[DFT-LDA] trigonal S (space group P3121): K_0 = 24 GPa; vs experimental value: S (orthorhombic, Fddd): bulk modulus 7.7 GPa
[MACE-MPA-0 (machine-learned potential)] monoclinic CuCo2Ni3 (space group C2/m): K_0 = 196 GPa
[RPBE] NaCl-type SnS: K_0 = 50 GPa; vs experimental value: SnS (Pnma): bulk modulus 36.6 GPa (synchrotron powder XRD under pressure)
[r2SCAN meta-GGA] rock salt ScN: K_0 = 214 GPa; vs experimental value: bulk modulus 221 GPa (powder, synchrotron XRD in a diamond anvil cell to 53.9 GPa)
[AM05] orthorhombic W2MoSi6 (space group C222): K_0 = 241 GPa
[GFN1-xTB (tight binding)] cubic LiAg7 (space group Fm-3m), constrained to the LiPt7 lattice: K_0 = 224 GPa
[MACE-MPA-0 (machine-learned potential)] epsilon-Cu3Sn (space group Pmmn): K_0 = 108 GPa; vs experimental value: bulk modulus 113.8 GPa (ultrasonic pulse-echo)
[GGA-PBEsol] Hg2Zn2S3Se (space group P3m1): K_0 = 64 GPa